AK13 gives NaLiGeF6 in P312 a theoretical lowest direct band-gap energy E_dir of 8.584 eV.
WC predicts that GaPS2Se2 in C2 (on the lattice of InPS2Se2) has a theoretical lowest direct band-gap energy E_dir of 1.885 eV.
HSE06 hybrid DFT predicts that rhombohedral Br2 Ca1 Zn1 in R3̄m, no. 166 has a theoretical lowest direct band-gap energy E_dir of 3.350 eV, an orientationally averaged effective hole mass (harmonic average) of 1.101 m_0, a C11 of 19.01 GPa, a C12 of 3.87 GPa, a C13 of 0.31 GPa and a C33 of 1.94 GPa.
r2SCAN meta-GGA predicts that tetragonal Hf1 S1 in I4₁md, no. 109 (under biaxial strain of -1% in the (001) plane) (remark: doubtful: the gap is so narrow that the bands may be crossed or inverted) has a theoretical lowest direct band-gap energy E_dir of 0.261 eV.
HSE06 hybrid DFT gives hexagonal Au1 Lu1 O2 in P6₃/mmc, no. 194 a theoretical lowest direct band-gap energy E_dir of 3.579 eV.
HSE06 hybrid DFT predicts that rhombohedral La1 O3 Y1 in R3̄, no. 148 has a theoretical lowest direct band-gap energy E_dir of 5.873 eV.
HSE06 hybrid DFT gives tetragonal Bi2 Mg4 Rb1 Sb1 in P4/mmm, no. 123 (in the unit cell of CsMg₄SbBi₂) a theoretical lowest direct band-gap energy E_dir of 1.396 eV.
TASK gives hexagonal Lu1 O2 Rb1 in P6₃/mmc, no. 194 a theoretical lowest direct band-gap energy E_dir of 5.707 eV.
HSE06 hybrid DFT gives SnMoS2Se2 in P-6m2 a theoretical lowest direct band-gap energy E_dir of 1.440 eV.
CAM-B3LYP+SOC predicts that LaBiSc2O6 in R3 (on the lattice of LaBiAl2O6) has a theoretical lowest direct band-gap energy E_dir of 6.179 eV.
HSE06 hybrid DFT gives rhombohedral Al8 As6 P1 Sb1 in R3m, no. 160 a theoretical lowest direct band-gap energy E_dir of 1.537 eV.
DFT-LDA predicts that ZnS in P3m1 (-2% biaxial strain in the (11-20) plane) has a theoretical lowest direct band-gap energy E_dir of 1.939 eV. When unstrained ZnS (sphalerite, F-43m) is measured, the band gap is 3.6 eV.
LAK gives MgZnTl2F6 in Fm-3m a theoretical lowest direct band-gap energy E_dir of 4.597 eV.
PBE0 gives monoclinic Al1 As4 Ga1 In4 P2 in Cm, no. 8 (under biaxial strain of -1.5% in the (001) plane) (remark: doubtful: the k-mesh, or the interpolation on it, may be too coarse) a theoretical lowest direct band-gap energy E_dir of 1.698 eV.
DD-r2SCANH gives monoclinic Bi1 Cl1 S2 Sr1 in C2/m, no. 12 a theoretical lowest direct band-gap energy E_dir of 3.401 eV.
HSE06 hybrid DFT predicts that delafossite CuInO₂ ([112̄0], [11̄00] shear strain component = +3.6%) has a theoretical lowest direct band-gap energy E_dir of 2.626 eV, an E(ε) − E(0) of 3.152 meV/atom and a shear stress σ_s of 2.044 GPa.
HISS gives trigonal Hg4 Mg2 Se5 Te1 in P3m1, no. 156 a theoretical lowest direct band-gap energy E_dir of 0.386 eV and an orientationally averaged effective hole mass (harmonic average) of 0.226 m_0.
PBEsol+U predicts that orthorhombic Mg1 Mo1 O4 in Cmcm, no. 63 has a theoretical lowest direct band-gap energy E_dir of 4.350 eV. Measurements on Mg1 Mo1 O4 (C2/m) find a band gap of 4.97 eV (single crystal, optical absorption edge).
MN12-L gives cubic Al1 Ba2 Nb1 O6 in Fm3̄m, no. 225 a theoretical lowest direct band-gap energy E_dir of 3.723 eV.
r2SCAN meta-GGA gives tetragonal Mg2 Pb1 Sb4 Si1 in I4̄, no. 82 ((001) biaxial strain, ε_∥ = +1.6%, ε_⊥ = 0) a theoretical lowest direct band-gap energy E_dir of 0.470 eV.
HSE06+D3(BJ) gives tetragonal I1 La1 O1 in P4/nmm, no. 129 a theoretical lowest direct band-gap energy E_dir of 4.626 eV. Measurements on I1 La1 O1 (P4/nmm) find an optical gap of 4.82 eV (powder, diffuse reflectance edge).
HSE06+D3(BJ) predicts that rhombohedral Bi2 S2 Se1 in R3̄m, no. 166 (uniaxial strain ε = -0.8% along [11̄00]) has a theoretical lowest direct band-gap energy E_dir of 1.204 eV, an E(ε) − E(0) of 0.375 meV/atom and a uniaxial normal stress (compression negative) of -0.582 GPa.
r2SCAN meta-GGA gives AgScSe2 in I-42d a theoretical lowest direct band-gap energy E_dir of 2.250 eV.
DFT (PBEsol) gives thortveitite-type In₂Ge₂O₇ in C2/m, no. 12 ([100], [010] shear strain component = +1.2%) a theoretical lowest direct band-gap energy E_dir of 1.993 eV. In the lab, unstrained In2Ge2O7 (C2/m) shows a band gap of 4.43 eV.
DD-RSH-CAM gives tetragonal Ag1 Cd1 Ge1 Na1 Se4 in I4̄, no. 82 a theoretical lowest direct band-gap energy E_dir of 2.338 eV.
HSE06 hybrid DFT predicts that monoclinic Ca1 Pb2 Sn1 Te4 in P2/m, no. 10 (uniaxial strain ε = +2.4% along [001]) has a theoretical lowest direct band-gap energy E_dir of 0.905 eV, an E(ε) − E(0) of 2.886 meV/atom and a uniaxial normal stress (compression negative) of 1.160 GPa.
HISS+SOC gives AgGa4AlTe8 in P-42m a theoretical lowest direct band-gap energy E_dir of 1.160 eV and an orientationally averaged effective hole mass (harmonic average) of 0.262 m_0.
DFT (PBEsol) gives orthorhombic Ag2 Br1 F3 Pd1 in Amm2, no. 38 a theoretical lowest direct band-gap energy E_dir of 0.638 eV.
QSGW gives cubic K₂LiAlH₆ (pressurized to 4.5 GPa) a theoretical lowest direct band-gap energy E_dir of 6.659 eV.
DFT (PBEsol) predicts that orthorhombic Al1 As1 O1 Zn1 in Pca2₁, no. 29 has a theoretical lowest direct band-gap energy E_dir of 0.696 eV.
vdW-DF3-opt1 predicts that orthorhombic Be1 Se1 Te4 Zn4 in Imm2, no. 44 (under biaxial strain of -1.5% in the (001) plane) has a theoretical lowest direct band-gap energy E_dir of 1.291 eV.
HSE06 hybrid DFT predicts that trigonal Hg1 Se1 Te1 Zn1 in P3m1, no. 156 ((001) biaxial strain, ε_∥ = +3%, ε_⊥ = 0) has a theoretical lowest direct band-gap energy E_dir of 0.152 eV.